Computed values

* Ba4S3O (space group Pm-3m, No. 221): PBEsol density 4.654 g/cm³, mean distance to the nearest neighbour 3.090 Å, lattice constant a 6.180 Å, mean distance from S to its 6 nearest neighbours 3.090 Å, mean distance from O to its 6 nearest neighbours 3.090 Å
* NaAu (space group Fd-3m, No. 227): PBEsol density 9.440 g/cm³, mean distance to the nearest neighbour 2.929 Å, lattice constant a 6.764 Å, mean distance from the Au site to its 8 nearest neighbours 2.929 Å
* CsCl-type ScAg: PBEsol density 6.545 g/cm³, mean distance to the nearest neighbour 2.931 Å, lattice constant a 3.385 Å, mean distance from the Ag site to its 8 nearest neighbours 2.931 Å; vs measured: a = 3.412 Å (CsCl type, 298 K)
* SrCdSi (space group P-6m2, No. 187): PBEsol density 4.830 g/cm³, mean distance to the nearest neighbour 2.856 Å, lattice constant a 4.439 Å, lattice constant c 4.596 Å, mean distance from the Cd site to its 3 nearest neighbours 2.563 Å
* KLiS (space group P4/nmm): PBEsol density 2.057 g/cm³, mean distance to the nearest neighbour 2.727 Å, lattice constant a 4.271 Å, lattice constant c 6.912 Å, mean distance from the S site to its 4 nearest neighbours 2.502 Å; vs measured: a = 4.318, c = 6.962 Å (anti-PbFCl)
* Zn4SO3 (space group P-43m, No. 215): PBEsol density 5.277 g/cm³, mean distance to the nearest neighbour 2.036 Å, lattice constant a 4.755 Å, mean distance from S to its 4 nearest neighbours 2.232 Å, mean distance from O to its 4 nearest neighbours 2.008 Å
* Hg2SeTe (space group R3m, No. 160): PBEsol density 7.938 g/cm³, mean distance to the nearest neighbour 2.700 Å, lattice constant a 4.480 Å, lattice constant c 21.94 Å, mean distance from the Hg site to its 4 nearest neighbours 2.745 Å
* HfMoN2 (space group P-6m2): PBEsol density 11.70 g/cm³, mean distance to the nearest neighbour 2.189 Å, lattice constant a 2.928 Å, lattice constant c 5.780 Å, mean distance from the Mo site to its 6 nearest neighbours 2.152 Å
* SrAlGeH (space group P3m1, No. 156): PBEsol density 4.174 g/cm³, mean distance to the nearest neighbour 2.120 Å, lattice constant a 4.228 Å, lattice constant c 4.837 Å, mean distance from the Sr site to its 3 nearest neighbours 2.483 Å; vs measured: a = 4.244 Å (powder diffraction)
* KCuTe (space group P4/nmm): PBEsol density 4.887 g/cm³, mean distance to the nearest neighbour 2.916 Å, lattice constant a 4.517 Å, lattice constant c 7.669 Å, mean distance from the Cu site to its 4 nearest neighbours 2.688 Å
* Sr2PbO3 (space group Immm, No. 71): r2SCAN density 6.790 g/cm³, mean distance to the nearest neighbour 2.321 Å, lattice constant a 3.468 Å, lattice constant b 4.382 Å, lattice constant c 13.86 Å, mean distance from the Pb site to its 4 nearest neighbours 2.286 Å
* cubic Rb2Se, biaxially strained by -2.25% in the (001) plane: r2SCAN density 3.267 g/cm³, mean distance to the nearest neighbour 3.456 Å, shortest distance from Rb to its first shell of neighbours 3.456 Å, longest distance from Rb to its first shell of neighbours 3.456 Å, strain normal to the (001) plane 1.838 %; vs measured: unstrained Rb2Se (cubic, Fm-3m): density = 3.22 g/cm³ (298 K)
* VMoN2 (space group Pmm2, No. 25): PBEsol density 7.945 g/cm³, mean distance to the nearest neighbour 2.091 Å, lattice constant a 2.719 Å, lattice constant b 2.792 Å, lattice constant c 4.816 Å, mean distance from the V site to its 6 nearest neighbours 2.083 Å
* AuIn2 (space group Fm-3m), +0.5% uniaxial strain along [001]: PBEsol density 10.11 g/cm³, mean distance to the nearest neighbour 2.834 Å, shortest distance from Au to its first shell of neighbours 2.834 Å, longest distance from Au to its first shell of neighbours 2.834 Å, mean transverse strain -0.224 %; vs measured: unstrained AuIn2 (Fm-3m): density = 10.3 g/cm³
* CaC6 (space group Pm-3m): r2SCAN density 2.943 g/cm³, mean distance to the nearest neighbour 1.530 Å, lattice constant a 3.985 Å, mean distance from the C site to its 5 nearest neighbours 1.778 Å
* cubic Laves phase Au2Na: PBEsol density 11.68 g/cm³, mean distance to the nearest neighbour 2.915 Å, lattice constant a 7.797 Å, mean distance from the Na site to its 16 nearest neighbours 3.269 Å; vs measured: a = 7.81 Å (Cu2Mg type (C15))
* CuS2 (space group Pnnm, No. 58): PBEsol density 4.489 g/cm³, mean distance to the nearest neighbour 2.158 Å, lattice constant a 4.641 Å, lattice constant b 5.742 Å, lattice constant c 3.544 Å, mean distance from the Cu site to its 6 nearest neighbours 2.404 Å; vs measured: CuS2 (pyrite type, Pa-3): density = 4.24 g/cm³
* L10 PtZn (space group P4/mmm, No. 123): PBEsol density 15.46 g/cm³, mean distance to the nearest neighbour 2.655 Å, lattice constant a 2.834 Å, lattice constant c 3.484 Å, mean distance from the Pt site to its 12 nearest neighbours 2.715 Å; vs measured: a = 2.864, c = 3.51 Å (diffraction)
* ZnAgSb (space group F-43m): PBEsol density 7.661 g/cm³, mean distance to the nearest neighbour 2.749 Å, lattice constant a 6.348 Å, mean distance from the Zn site to its 4 nearest neighbours 2.749 Å
* HfGeO4 (space group Cmmm, No. 65): PBEsol density 7.983 g/cm³, mean distance to the nearest neighbour 1.937 Å, lattice constant a 6.500 Å, lattice constant b 6.627 Å, lattice constant c 3.043 Å
* LiBePS4 (space group I-4, No. 82): PBEsol density 2.225 g/cm³, mean distance to the nearest neighbour 2.115 Å, lattice constant a 5.574 Å, lattice constant c 8.414 Å, mean distance from the Be site to its 4 nearest neighbours 2.097 Å
* TaNbP2 (space group P4/mmm, No. 123): r2SCAN density 8.637 g/cm³, mean distance to the nearest neighbour 2.525 Å, lattice constant a 3.571 Å, lattice constant c 5.064 Å, mean distance from the P site to its 6 nearest neighbours 2.527 Å
* Hf2SiGeS2 (space group P-4m2, No. 115): PBEsol density 8.759 g/cm³, mean distance to the nearest neighbour 2.598 Å, mean distance from Si to its 8 nearest neighbours 2.646 Å, mean distance from Ge to its 8 nearest neighbours 2.646 Å
* SbI (space group P6_3/mmc, No. 194): PBEsol density 7.000 g/cm³, mean distance to the nearest neighbour 3.300 Å, lattice constant a 3.669 Å, lattice constant c 10.12 Å, mean distance from the Sb site to its 6 nearest neighbours 3.300 Å
* ScYGaN3 (space group P3m1): PBEsol density 5.860 g/cm³, mean distance to the nearest neighbour 2.239 Å, lattice constant a 3.233 Å, lattice constant c 7.690 Å, mean distance from the Y site to its 6 nearest neighbours 2.346 Å
* zinc-blende AlP (space group F-43m), -0.8% biaxial strain in the (110) plane: PBEsol density 2.376 g/cm³, mean distance to the nearest neighbour 2.357 Å, shortest distance from P to its first shell of neighbours 2.357 Å, longest distance from P to its first shell of neighbours 2.365 Å, strain normal to the (110) plane 0.548 %; vs measured: unstrained AlP (cubic, F-43m): density = 2.4 g/cm³ (300 K)
* PbZnSe2 (space group P-4m2, No. 115): PBEsol density 6.047 g/cm³, mean distance to the nearest neighbour 2.588 Å, lattice constant a 4.223 Å, lattice constant c 6.630 Å, mean distance from the Pb site to its 4 nearest neighbours 2.921 Å
* VSi3 (space group I4/mmm): PBEsol density 4.414 g/cm³, mean distance to the nearest neighbour 2.545 Å, lattice constant a 3.599 Å, lattice constant c 7.855 Å, mean distance from the Si site to its 12 nearest neighbours 2.624 Å
* Al: PBEsol density 2.772 g/cm³, mean distance to the nearest neighbour 2.838 Å, lattice constant a 4.014 Å, mean distance from the Al site to its 12 nearest neighbours 2.838 Å; vs measured: density = 2707 kg/m³ (293 K), a = 4.05 Å (fcc, 298 K, X-ray diffraction)
* Li2CAs2 (space group I4/mmm, No. 139): PBEsol density 2.224 g/cm³, mean distance to the nearest neighbour 2.122 Å, lattice constant a 5.103 Å, lattice constant c 10.08 Å, mean distance from the As site to its first shell of neighbours 1.763 Å
* LiLuO2 (space group I4_1/amd, No. 141): r2SCAN density 7.489 g/cm³, mean distance to the nearest neighbour 2.196 Å, lattice constant a 4.366 Å, lattice constant c 9.951 Å, mean distance from the Lu site to its 6 nearest neighbours 2.214 Å; vs measured: a = 4.37, c = 9.9 Å (tetragonal, powder)
* CaO, under uniaxial strain of +1.5% in the [001] direction: PBEsol density 3.405 g/cm³, mean distance to the nearest neighbour 2.377 Å, shortest distance from Ca to its first shell of neighbours 2.377 Å, longest distance from Ca to its first shell of neighbours 2.420 Å, mean transverse strain -0.299 %; vs measured: unstrained CaO (Fm-3m): density = 3.32 g/cm³ (theoretical density)